compound; space group; system; theory; remark; result; lab value
TiNb2MoC2; Cm; -; MACE-MPA-0 (machine-learned potential); -; "shear modulus (Hill average) 62.14 GPa; Young's modulus (Hill average) 170.2 GPa"; -
4H-SnS2; -; -; PBE+D3(BJ); -; "shear modulus (Hill average) 23.50 GPa; Young's modulus (Hill average) 57.74 GPa; elastic constant C11 125.8 GPa; elastic constant C12 32.66 GPa; elastic constant C13 12.34 GPa"; -
CoPdSi2Ge2; R-3m; -; PET-OMat-S (machine-learned potential); -; "shear modulus (Hill average) 39.69 GPa; Young's modulus (Hill average) 107.0 GPa; elastic constant C11 174.4 GPa; elastic constant C12 106.3 GPa; elastic constant C13 86.20 GPa; elastic constant C33 160.3 GPa"; -
B2 NiAl; -; -; PET-OMat-S (machine-learned potential); -; "shear modulus (Hill average) 73.51 GPa; Young's modulus (Hill average) 190.8 GPa"; shear modulus 71.5 GPa (B2, 298 K), Young's modulus 188 GPa (polycrystal, 298 K)
RuCu4; R-3m; -; PET-OMat-S (machine-learned potential); -; "shear modulus (Hill average) 64.37 GPa; Young's modulus (Hill average) 170.8 GPa; elastic constant C11 280.2 GPa; elastic constant C12 129.0 GPa; elastic constant C13 97.65 GPa; elastic constant C33 269.3 GPa"; -
Ca2TiZrO6; P4/mmm; -; DFT-PBE; -; "shear modulus (Hill average) 91.36 GPa; Young's modulus (Hill average) 231.3 GPa; elastic constant C11 283.2 GPa; elastic constant C12 130.9 GPa; elastic constant C13 83.17 GPa"; -
α-Ga2O3; R-3c; -; DFT-PBEsol; -; "shear modulus (Hill average) 95.84 GPa; Young's modulus (Hill average) 251.0 GPa; energy relative to the C2/m structure 7.13 meV/atom"; "Ga2O3 (R-3c): Young's modulus 283.4 GPa (film, (0001) face, nanoindentation); Ga2O3 (β, C2/m): shear modulus 88 GPa (298 K, Voigt average of measured single-crystal stiffnesses)"
Ti3VO6; R3; -; MACE-MPA-0 (machine-learned potential); -; "shear modulus (Hill average) 57.42 GPa; Young's modulus (Hill average) 157.6 GPa; elastic constant C11 275.8 GPa; elastic constant C12 167.5 GPa; elastic constant C13 173.0 GPa; elastic constant C33 278.7 GPa"; -
alpha-quartz GeO2; P3_121; -; PET-OMat-S (machine-learned potential); -; "shear modulus (Hill average) 27.22 GPa; Young's modulus (Hill average) 65.90 GPa; elastic constant C11 60.79 GPa; elastic constant C12 19.02 GPa; elastic constant C13 23.63 GPa; elastic constant C33 96.30 GPa"; "C11 68.1 GPa (single crystal, Brillouin scattering), C12 25.1 GPa (single crystal, Brillouin scattering), C13 32 GPa (single crystal, Brillouin scattering), C33 118.8 GPa (single crystal, Brillouin scattering); GeO2 (amorphous): Young's modulus 43 GPa; GeO2 (amorphous, vitreous): shear modulus 18.1 GPa (298 K)"
Zn4HfSiO8; I-4; -; MACE-MPA-0 (machine-learned potential); -; "shear modulus (Hill average) 27.61 GPa; Young's modulus (Hill average) 76.01 GPa; elastic constant C11 119.9 GPa; elastic constant C12 94.05 GPa; elastic constant C13 90.42 GPa; elastic constant C33 134.4 GPa"; -
TiW3Al2C2; P-6m2; -; MACE-MPA-0 (machine-learned potential); -; "shear modulus (Hill average) 106.6 GPa; Young's modulus (Hill average) 271.9 GPa; highest zone-centre vibration of the computed cell 583.0 cm⁻¹; energy relative to the P3m1 order 5.467 meV/atom"; -
LiBiPCl; Pmn21; -; DFT-PBEsol; -; "shear modulus (Hill average) 18.80 GPa; Young's modulus (Hill average) 46.73 GPa; Poisson's ratio (Hill average) 0.243; longitudinal speed of sound in a polycrystal 3.288 km/s; transverse speed of sound in a polycrystal 1.916 km/s"; -
Ga3Al3PAs5; P3m1; -; GFN1-xTB (tight binding); -; "shear modulus (Hill average) 30.79 GPa; Young's modulus (Hill average) 79.41 GPa; elastic constant C11 108.6 GPa; elastic constant C12 46.98 GPa; elastic constant C13 31.60 GPa; elastic constant C33 128.9 GPa"; -
RhIr5Al6; P4/mmm; -; MACE-MPA-0 (machine-learned potential); -; "shear modulus (Hill average) 109.4 GPa; Young's modulus (Hill average) 286.9 GPa; elastic constant C11 368.0 GPa; elastic constant C12 195.5 GPa; elastic constant C13 198.2 GPa; elastic constant C33 357.1 GPa"; -
Ba3HfZr2O9; P4/mmm; -; SevenNet-0+D3(BJ) (machine-learned potential); -; "shear modulus (Hill average) 94.27 GPa; Young's modulus (Hill average) 236.8 GPa; Poisson's ratio (Hill average) 0.256; longitudinal speed of sound in a polycrystal 6.511 km/s; transverse speed of sound in a polycrystal 3.729 km/s; elastic Debye temperature 500.4 K"; -
CaTiO2S; P4/mmm; -; MACE-MPA-0 (machine-learned potential); -; "shear modulus (Hill average) 71.94 GPa; Young's modulus (Hill average) 181.0 GPa; elastic constant C11 297.3 GPa; elastic constant C12 115.2 GPa; elastic constant C13 44.71 GPa; elastic constant C33 179.4 GPa"; -
MgTe; Fm-3m; -; PBE+D4; -; "shear modulus (Hill average) 36.66 GPa; Young's modulus (Hill average) 88.06 GPa"; -
Mn4Pd2AlBi; Cm; -; PET-OMat-S (machine-learned potential); not the ground state; "shear modulus (Hill average) 22.77 GPa; Young's modulus (Hill average) 61.70 GPa; Poisson's ratio (Hill average) 0.355; longitudinal speed of sound in a polycrystal 3.448 km/s; transverse speed of sound in a polycrystal 1.636 km/s; elastic Debye temperature 216.1 K"; -
ScCuSTe; Pmm2; -; DFT-PBEsol; -; "shear modulus (Hill average) 37.43 GPa; Young's modulus (Hill average) 92.81 GPa; Poisson's ratio (Hill average) 0.240; longitudinal speed of sound in a polycrystal 4.505 km/s; transverse speed of sound in a polycrystal 2.635 km/s; elastic Debye temperature 317.1 K"; -
CoCu; Pmm2; -; PET-OMat-S (machine-learned potential); -; "shear modulus (Hill average) 65.71 GPa; Young's modulus (Hill average) 174.6 GPa; Poisson's ratio (Hill average) 0.329; longitudinal speed of sound in a polycrystal 5.357 km/s; transverse speed of sound in a polycrystal 2.707 km/s; elastic Debye temperature 402.1 K"; -
ZrGeO4; I-4m2; -; rigid-ion Morse (force field); doubtful: it relaxed to a cell whose proportions differ from the given one's by over 8%; "shear modulus (Hill average) 82.69 GPa; Young's modulus (Hill average) 220.1 GPa; elastic constant C11 437.2 GPa; elastic constant C12 125.3 GPa; elastic constant C13 143.6 GPa; elastic constant C33 285.5 GPa"; -
K6TaNbSe16; C2; -; MACE-MPA-0 (machine-learned potential); -; "shear modulus (Hill average) 6.17 GPa; Young's modulus (Hill average) 16.26 GPa; Poisson's ratio (Hill average) 0.317; longitudinal speed of sound in a polycrystal 2.435 km/s; transverse speed of sound in a polycrystal 1.261 km/s; elastic Debye temperature 133.0 K"; -
HgZn5S6; P3m1; -; Stillinger-Weber (force field); -; "shear modulus (Hill average) 22.77 GPa; Young's modulus (Hill average) 62.26 GPa; elastic constant C11 106.1 GPa; elastic constant C12 59.56 GPa; elastic constant C13 62.98 GPa; elastic constant C33 120.4 GPa"; -
InAl2N3; P3m1; -; DFT-PBE; -; "shear modulus (Hill average) 85.16 GPa; Young's modulus (Hill average) 217.5 GPa; elastic constant C11 294.9 GPa; elastic constant C12 97.42 GPa; elastic constant C13 79.16 GPa"; -
zinc-blende TaC; -; at 3 GPa; SevenNet-0 (machine-learned potential); -; "shear modulus (Hill average) 36.44 GPa; Young's modulus (Hill average) 103.8 GPa; enthalpy relative to the rocksalt structure 542.8 meV/atom"; TaC (Fm-3m) at ambient pressure: shear modulus 221 GPa, Young's modulus 560 GPa
BaSrF4; P4/mmm; -; DFT-PBEsol; -; "shear modulus (Hill average) 29.35 GPa; Young's modulus (Hill average) 76.78 GPa; elastic constant C11 103.8 GPa; elastic constant C12 46.51 GPa; elastic constant C13 46.65 GPa"; -
ScLuO3; R32; -; MACE-MPA-0+D3(BJ) (machine-learned potential); -; "shear modulus (Hill average) 81.80 GPa; Young's modulus (Hill average) 211.0 GPa; elastic constant C11 301.9 GPa; elastic constant C12 144.8 GPa; elastic constant C13 102.0 GPa; elastic constant C33 231.9 GPa"; -
Ba2NbSnO6; Pmm2; -; MACE-MPA-0 (machine-learned potential); doubtful; "shear modulus (Hill average) 74.43 GPa; Young's modulus (Hill average) 181.6 GPa; Poisson's ratio (Hill average) 0.220; longitudinal speed of sound in a polycrystal 5.628 km/s; transverse speed of sound in a polycrystal 3.373 km/s; elastic Debye temperature 452.7 K"; -
alpha-Mg3Sb2; -; on the lattice of Mg3Bi2; DFT-PBEsol; -; "shear modulus (Hill average) 12.03 GPa; Young's modulus (Hill average) 32.22 GPa; elastic constant C11 61.38 GPa; elastic constant C12 28.23 GPa; elastic constant C13 14.30 GPa; elastic constant C33 64.39 GPa"; unstrained Mg3Sb2 (P-3m1): shear modulus 15.7 GPa (resonant ultrasound spectroscopy), Young's modulus 41 GPa (approximate value)
CdMgSSe; P3m1; -; MACE-MPA-0 (machine-learned potential); -; "shear modulus (Hill average) 15.50 GPa; Young's modulus (Hill average) 41.85 GPa; elastic constant C11 68.77 GPa; elastic constant C12 39.46 GPa; elastic constant C13 32.03 GPa; elastic constant C33 73.26 GPa"; -
ScNbTe2; P-3m1; -; PET-OMAD-S (machine-learned potential); -; "shear modulus (Hill average) 57.30 GPa; Young's modulus (Hill average) 142.6 GPa; elastic constant C11 129.9 GPa; elastic constant C12 48.91 GPa; elastic constant C13 83.24 GPa; elastic constant C33 180.0 GPa"; -
h-BN; P6_3/mmc; -; rev-vdW-DF2; -; "shear modulus (Hill average) 92.94 GPa; Young's modulus (Hill average) 227.8 GPa; elastic constant C11 882.3 GPa; elastic constant C12 200.4 GPa; elastic constant C13 -2.79 GPa"; "Young's modulus 33.78 GPa (hexagonal, ceramic, 298 K, hot-pressed, perpendicular to pressing), C11 788 GPa (hexagonal layered, Brillouin scattering), C12 150 GPa (hexagonal); BN (cubic, F-43m): shear modulus 405 GPa (polycrystal, 298 K, binderless sintered, grain size 2-12 um)"